| Formula | Symmetry | System | Theory | Remark | Calculated direct band gap [eV] | experiment |
|---|---|---|---|---|---|---|
| Al₂CuAgSe₄ | I4̄ | P = 4 GPa | PBE0-1/3 | - | 3.815 | - |
| famatinite (Cu₃SbS₄) | - | under uniaxial strain of -1% in the [100] direction | HSE06 | doubtful | 0.798 | unstrained Cu3SbS4 (famatinite, I-42m): band gap = 0.74 eV (298 K) |
| GeSiO₄ | I4̄ | - | HSE12 | - | 7.388 | - |
| Cu₂Cs₂SSe | Amm2 | - | HISS+SOC | - | 3.012 | - |
| Cd₃MgSSe₃ | R3m | - | DD-RSH-CAM | - | 2.342 | - |
| ZnMg₂N₂ | I4/mmm | P = 16 GPa | rev-vdW-DF2 | doubtful: the gap is so narrow that the bands may be crossed or inverted | 0.241 | - |
| Ta₂LuYO₈ | C2 | - | HSE06 | - | 5.907 | - |
| Li3ScAs2 | P-3m1 | on the lattice of Li3YAs2 | HSE06 | - | 1.468 | - |
| 2H-tungsten diselenide | - | +3% biaxial strain parallel to (0001) | GFN1-xTB (tight binding) | - | 1.565 | unstrained WSe2 (P63/mmc): smallest direct gap = 1.62 eV (300 K, piezoreflectance) |
| PdTlRbF₃Br | Pm | - | evGW0@r2SCAN | - | 4.651 | - |
| Na2AcYS4 | P2/m | at 1.5 GPa | r²SCAN | - | 2.848 | - |
| ZnSrSbH | P3m1 | - | DD-r2SCANH | - | 2.283 | - |
| TlKS₅ | Cm | in the RbTlS₅ lattice | DD-PBE0 | - | 3.196 | - |
| Zn₄SnTe₂Se₃ | Cm | - | LAK | - | 1.847 | - |
| IrKS₂ | P3̄m1 | in the KIrSe₂ lattice | HSE06 | - | 2.480 | - |
| PoCl | C2/m | (001) plane strained biaxially by +2.25%, remaining dimensions unchanged | HSE06+D3(BJ) | - | 1.000 | - |